Q: What does r²SCAN give for the point defect Al_{Si} in tetragonal Y3Si2 in P4/mbm, No. 127 (x_Al = 25%)?
A: The unit-cell edge length a is 7.599 Å, the c is 4.247 Å, the avg. dopant–NN distance is 2.521 Å and the ΔV/V (per-atom volumes) is 2.801 %.

Q: What does HSE06 give for titanium-site vanadium in macedonite (TiPbO3) (x_V = 25%)?
A: The unit-cell edge length a is 3.796 Å, the c is 4.750 Å, the mean dopant-site bond length (CN = 5) is 1.903 Å and the ΔV/V (per-atom volumes) is 0.839 %.

Q: What does r²SCAN give for the point defect W_{Mo} in tetragonal ordered Ta0.5Nb0.5Mo in P4/mmm, No. 123 (x_W = 12.5%)?
A: The unit-cell edge length a is 3.221 Å, the c is 6.433 Å, the mean dopant-site bond length (CN = 8) is 2.792 Å and the ΔV/V (per-atom volumes) is 0.245 %.

Task: estimate the r²SCAN+D3(BJ) result for the point defect Ir_{S} (site 2 of 3) in monoclinic TiS3 in P2_1/m, No. 11 (1/24 substitution).
Answer: unit-cell edge length a 4.896 Å, b lattice parameter 3.397 Å, c 8.684 Å, avg. dopant–NN distance 2.230 Å and ΔV/V (per-atom volumes) -2.160 %

Task: estimate the r²SCAN result for Cd9Al2Zn13O24 in P31m (middle pair).
Answer: unit-cell edge length a 5.750 Å, c 22.26 Å and shortest Al–Al distance 5.056 Å

Task: estimate the r²SCAN+D3(BJ) result for monoclinic UB2O6 in C2/c, No. 15.
Answer: unit-cell edge length a 12.54 Å, b lattice parameter 4.177 Å, c 10.29 Å, mass density 5.196 g/cm³, average nearest-neighbor distance 1.487 Å and interaxial angle β in the conventional cell 122.5 degrees
In experiments on UB2O6 (C2/c), a = 12.504, b = 4.183, c = 10.453 Å (diffraction structure determination, on the paper's own axes) and the density is 5.1 g/cm³ (calculated from X-ray cell, X-ray diffraction).

Task: estimate the r²SCAN result for tetragonal Ag4Au5 in I4/mmm, No. 139.
Answer: unit-cell edge length a 8.764 Å, c 4.075 Å, mass density 15.03 g/cm³, average nearest-neighbor distance 2.892 Å and shortest nearest-neighbor distance 2.886 Å

Q: What does PBEsol give for the point defect Al_{Fe} in hexagonal FeNi3 in P6_3/mmc, No. 194 (1/6 substitution)?
A: The unit-cell edge length a is 4.946 Å, the c is 4.018 Å, the mean dopant-site bond length (CN = 12) is 2.488 Å and the ΔV/V (per-atom volumes) is 0.367 %.

Q: What does r²SCAN give for orthorhombic WNbTiO8 in Amm2, No. 38?
A: The unit-cell edge length a is 3.830 Å, the b lattice parameter is 6.612 Å and the c is 10.15 Å.

Task: estimate the r²SCAN result for the point defect Sr_{Ca} in orthorhombic ZnCaBaP2 in Cmc2_1, No. 36 (1/12 substitution).
Answer: unit-cell edge length a 4.226 Å, b lattice parameter 16.85 Å, c 7.038 Å, mean dopant-site bond length (CN = 13) 3.277 Å and ΔV/V (per-atom volumes) 0.772 %

Task: estimate the r²SCAN result for the point defect Ge_{Ga} in hexagonal AlGaPt2Zr2 in P-6m2, No. 187 (1/6 substitution).
Answer: unit-cell edge length a 4.460 Å, c 6.013 Å, mean dopant-site bond length (CN = 3) 2.583 Å and ΔV/V (per-atom volumes) -0.010 %

Task: estimate the r²SCAN result for tetragonal BiRh4Mg5 in P4/mmm, No. 123.
Answer: unit-cell edge length a 3.189 Å and c 16.60 Å

Task: estimate the PBEsol result for the point defect F_{O} (6-fold site) in cubic PtCa6O8 in Fm-3m, No. 225 (1/32 substitution).
Answer: unit-cell edge length a 9.413 Å, mean dopant-site bond length (CN = 6) 2.436 Å and ΔV/V (per-atom volumes) 0.095 %

Task: estimate the PBEsol result for tetragonal Ir2USi2 in I4/mmm, No. 139.
Answer: unit-cell edge length a 3.990 Å and c 9.998 Å

Task: estimate the r²SCAN result for Ga substituting for Zn in CuZnAs in F-43m (1 in 8).
Answer: unit-cell edge length a 5.774 Å, mean dopant-site bond length (CN = 4) 2.492 Å and ΔV/V (per-atom volumes) 0.711 %

Task: estimate the r²SCAN result for the point defect Ge_{In} in orthorhombic GaInMgO4 in Imma, No. 74 (1/4 substitution).
Answer: unit-cell edge length a 6.017 Å, b lattice parameter 6.123 Å, c 8.487 Å, mean dopant-site bond length (CN = 6) 1.961 Å and ΔV/V (per-atom volumes) -1.395 %